Calculated properties

When SiSn (space group No. 8) (+2% biaxial strain in the (001) plane) is calculated with DFT (PBE), the strain energy is 7.235 meV per atom and the mean in-plane stress (negative in compression) is 1.981 GPa.
When RbSrInP2 (space group P-4m2) is calculated with PET-MAD-S 1.6 (machine-learned potential), the elastic stiffness coefficient c44 is 3.47 GPa.
We ran DFT (PBE) on GeSc₂Te₄ (space group No. 119) (remark: doubtful: the gap is so narrow that the bands may be inverted) and found that its hole conductivity effective mass (directional harmonic mean) is 0.229 m_0.
We ran PET-MAD-S 1.6+D3(BJ) (machine-learned potential) on Ga4Te2SeS (space group P3m1) (-1.2% biaxial strain in the (0001) plane) (remark: without LO-TO splitting) and found that its highest-frequency Γ mode without LO–TO splitting is 314 cm⁻¹.
When ScGaN₂ (space group No. 59) is calculated with DFT (PBE), the cell volume per atom is 10.7 Å³/atom.
When WNb2ReS8 (space group Pmm2) (-1% biaxial strain in the (001) plane) is calculated with r2SCAN+D3(BJ), the lattice parameter a is 3.192 angstrom, the b-axis length is 12.10 angstrom, the c is 5.612 angstrom, the density is 6.222 g/cc, the average nearest-neighbour interatomic distance is 2.407 angstrom and the shortest W–X distance (X in the first shell) is 2.404 angstrom.
When K₆ZnSe₄ (space group No. 186) (-1.5% biaxial strain in the (0001) plane) is calculated with r2SCAN meta-GGA, the lattice parameter a is 10.04 angstrom, the c is 8.026 angstrom, the density is 2.920 g/cc, the average nearest-neighbour interatomic distance is 2.928 angstrom, the shortest Se–X distance (X in the first shell) is 2.518 angstrom and the largest Se–ligand distance in the first coordination shell is 2.542 angstrom.
We ran PBE+D3(BJ) on Mo2SSe3 (space group P-3m1) (P-3m1 order with 5% unlike pairs) and found that its enthalpy of formation is -0.75 eV/atom.
When LiHfZr₂ (space group No. 25) (+1.5% uniaxial strain along [001]) is calculated with SCAN, the calculated bandgap energy is 0.00 eV.
When tantalum monoarsenide (space group No. 109) is calculated with PET-OMat-S (machine-learned potential), the lowest optical phonon frequency at Γ (imaginary shown as negative) is 122.1 cm⁻¹.
We ran DFT (PBE) on Nb2CuCo (space group P4/mmm) (-1% uniaxial strain along [110]) and found that its lattice parameter a is 2.763 angstrom, its c is 7.676 angstrom, its density is 8.739 g/cc, its average nearest-neighbour interatomic distance is 2.678 angstrom, its shortest Co–X distance (X in the first shell) is 2.650 angstrom and its largest Co–ligand distance in the first coordination shell is 2.763 angstrom.
When germanium (space group No. 194) is calculated with DFT (PBEsol) (remark: without LO-TO splitting), the highest-frequency Γ mode without LO–TO splitting is 112 cm⁻¹. Experimentally, Ge (diamond cubic, Fd-3m) has a highest zone-centre phonon of 300.5 cm⁻¹ (300 K, micro-Raman spectroscopy).